Computed values

Calculations on a freestanding sheet of α-germanium selenide (Pnma, no. 62) (2L) with DFT (PBE) yield an electron affinity of 3.5 eV. Experimentally, GeSe (Pnma) has an electron affinity of 4.27 eV (ionisation energy less the band gap).
With PBE0@PBE, we obtain for a Ge2N2O(110) slab (Cmc2_1, no. 36) (d_slab = 4.9 Å) an electron affinity of 3.8 eV.
Calculations on a LaAlTe3(100) slab (I-4m2, no. 119) (d_slab = 4.4 Å) with PBE+D3(BJ) yield an electron affinity of 4.2 eV.
Calculations on a freestanding sheet of BiSbSe2Te (R3m, no. 160) (1L) with DFT (PBEsol) yield an electron affinity of 4.6 eV.
Calculations on a calcium fluoride(010) slab (Pmc2_1, no. 26) (d_slab = 12.5 Å) with DFT (PBE) yield an electron affinity of 2.2 eV.
With r2SCAN+D3(BJ), we obtain for a freestanding sheet of cadmium chloride (P-4m2, no. 115) (1L) an electron affinity of 4.0 eV.
With LAK, we obtain for a sheet of Bi2Sb4Te9 an electron affinity of 4.1 eV.
With DFT-LDA, we obtain for an Al3BAs4(11-20) slab (R3m, no. 160) (d_slab = 9.6 Å) an electron affinity of 4.7 eV.
Calculations on a hafnium substitutional on titanium in a sheet of CdTiCl6 (site fraction 1/4) with DFT (PBE) yield an electron affinity of 5.6 eV.
Calculations on an ordered AlP0.4As0.6(010) slab (Cm, no. 8) (d_slab = 5.9 Å) with DFT (PBE) yield an electron affinity of 5.1 eV.
Calculations on an ordered ZnS0.5Se0.5(10-10) slab (P6_3mc, no. 186) (d_slab = 3.4 Å) with DFT (PBE) yield an electron affinity of 3.6 eV.
With SCAN, we obtain for a SnSi5(11-20) slab (P3m1, no. 156) (7.9 Å thick hydrogen-passivated film) an electron affinity of 3.5 eV.
Calculations on an ordered GaAs0.75Sb0.25(010) slab (Cm, no. 8) (d_slab = 4.1 Å) with DFT (PBEsol) yield an electron affinity of 3.8 eV.
Calculations on an ordered Mg0.5Zn0.5O(10-10) slab (R-3m, no. 166) (d_slab = 3.5 Å) with DFT (PBE) yield an electron affinity of 4.1 eV.
Calculations on the (11-20) surface of MgAl2N2 (R-3m) (9.1 Å film) with DFT-LDA yield an electron affinity of 3.4 eV.
With DFT (PBEsol), we obtain for an ordered LiCl0.75Br0.25(010) slab (C2/m, no. 12) (d_slab = 9.1 Å) an electron affinity of 1.7 eV.